Calculations on MoSSe (space group P3m1) (-0.5% biaxial strain in the (0001) plane) with GFN1-xTB (tight binding) (remark: doubtful: it relaxed to a cell whose proportions differ from the given one's by over 8%) yield a volume per atom of 18.8 Å³/atom.

With TPSS, we obtain for ZnMg3Te4 (space group P-43m, #215) (under biaxial strain of -1% in the (111) plane) a volume per atom of 32.5 Å³/atom.

Calculations on NaYPd10 (space group P6/mmm) with DFT-PBEsol yield a volume per atom of 17.2 Å³/atom.

With AM05, we obtain for Ta2Nb3N5 (space group C2/m) (at 8 GPa) a volume per atom of 10.3 Å³/atom.

With DFT-PBEsol, we obtain for HfCaH6 (space group C2/m, #12) a volume per atom of 7.6 Å³/atom.

With DFT-PBEsol, we obtain for PtInSn (space group F-43m) (+3.6% uniaxial strain along [001]) a volume per atom of 22.1 Å³/atom.

With DFT (LDA), we obtain for Ga2In4P3As3 (space group Cm, #8) (under biaxial strain of -3% in the (001) plane) a volume per atom of 23.3 Å³/atom.

With PBE+U, we obtain for FeRuSr4O8 (space group Cmmm, #65) a volume per atom of 14.1 Å³/atom.

With PET-MAD-S 1.6 (machine-learned potential), we obtain for ZrTi3Ge4Si4 (space group C2) (-0.5% uniaxial strain along [001]) a volume per atom of 15.5 Å³/atom.

Calculations on In3Ga3PAs5 (space group Pmm2) (-0.75% uniaxial strain along [001]) with PET-OMat-S (machine-learned potential) yield a volume per atom of 26.1 Å³/atom.

Calculations on ZrWSe4 (space group P3m1, #156) with GFN1-xTB (tight binding) (remark: doubtful: it relaxed to a cell whose proportions differ from the given one's by over 8%) yield a volume per atom of 21.6 Å³/atom.

Calculations on vanadium dioxide(R) (under biaxial strain of +1.2% in the (001) plane) with DFT-PBE yield a volume per atom of 10.1 Å³/atom. Experimentally, unstrained VO2 (P42/mnm) has a volume of 9.77 Å³/atom (diffraction).

Calculations on trimolybdenum phosphide (space group I-42m, #121) (under biaxial strain of -0.5% in the (001) plane) with PET-OMAD-S (machine-learned potential) yield a volume per atom of 14.2 Å³/atom. As measured, unstrained Mo3P (I-42m) has a volume of 14.46 Å³/atom (173 K, diffraction).

With DFT-PBEsol, we obtain for SnCsI2Br (space group P4/mmm, #123) (P4/mmm ordering) a volume per atom of 43.4 Å³/atom.

Calculations on NbLa3O7 (space group Cmcm, #63) with DFT (LDA) yield a volume per atom of 14.3 Å³/atom. Measurements on it find a volume of 15.01 Å³/atom (diffraction).

Calculations on Na2ZnGeO4 (space group C2221) with DFT-PBEsol yield a volume per atom of 13.5 Å³/atom. Experiment gives Na2ZnGeO4 (Pc) a volume of 13.26 Å³/atom (diffraction).

With GFN1-xTB (tight binding), we obtain for zinc-blende SiGe (under an applied pressure of 4 GPa) a volume per atom of 22.1 Å³/atom.

Calculations on AlInO3 (space group R32, #155) (+0.75% strain applied along the [0001] axis) with SevenNet-0 (machine-learned potential) yield a volume per atom of 11.0 Å³/atom.

Calculations on ScInN2 (space group R-3m) (-0.75% biaxial strain in the (0001) plane) with PET-OMat-S+D3(BJ) (machine-learned potential) yield a volume per atom of 11.8 Å³/atom.

With PET-OMat-S (machine-learned potential), we obtain for MoIn2O6 (space group P-31m, #162) a volume per atom of 12.2 Å³/atom.

Calculations on TiPdGe (space group P-62m) (-1% biaxial strain in the (0001) plane) with DFT-PBEsol yield a volume per atom of 15.1 Å³/atom. In experiments on unstrained TiPdGe (P-62m), the volume is 15.52 Å³/atom (293 K, diffraction).

Calculations on MoW3O12 (space group P4mm, #99) (under biaxial strain of -0.75% in the (001) plane) with DFT-PBEsol yield a volume per atom of 13.8 Å³/atom.

With DFT-PBEsol, we obtain for Ir2GeSi2 (space group I4/mmm, #139) (under biaxial strain of +1.5% in the (001) plane) a volume per atom of 16.1 Å³/atom.

Calculations on ZrSi3O8 (space group C2/m, #12) with DFT-PBE yield a volume per atom of 9.2 Å³/atom.

With revPBE, we obtain for ScF3 (space group R-3c) a volume per atom of 17.1 Å³/atom. When ScF3 (Pm-3m) is measured, the volume is 16.15 Å³/atom (300 K, diffraction).

Calculations on Ba2CaOsO6 (space group Fm-3m) (-0.5% biaxial strain in the (111) plane) with DFT-PBEsol (remark: not the ground state) yield a volume per atom of 14.3 Å³/atom. As measured, unstrained Ba2CaOsO6 (Fm-3m) has a volume of 14.60 Å³/atom (diffraction).

Calculations on Cs2AgSbCl6 double perovskite (space group Fm-3m) with DFT-PBEsol yield a volume per atom of 29.5 Å³/atom. In experiments on it, the volume is 30.32 Å³/atom (213 K, diffraction).

Calculations on BaNa4S2Cl2 (space group P4/mmm, #123) with DFT-PBEsol yield a volume per atom of 29.5 Å³/atom.

Calculations on Pt3CoSi8 (space group Pmmm, #47) with DFT-PBEsol yield a volume per atom of 15.0 Å³/atom.

With MACE-MPA-0 (machine-learned potential), we obtain for In3Au3Ti2 (space group Amm2, #38) (under an applied pressure of 6 GPa) a volume per atom of 17.9 Å³/atom.

Calculations on CuPt-ordered In2PAs with DFT-PBEsol yield a volume per atom of 26.8 Å³/atom.

Calculations on HZO (space group I41/a, #88) (+2.4% strain applied along the [001] axis) with DFT-PBEsol yield a volume per atom of 11.2 Å³/atom.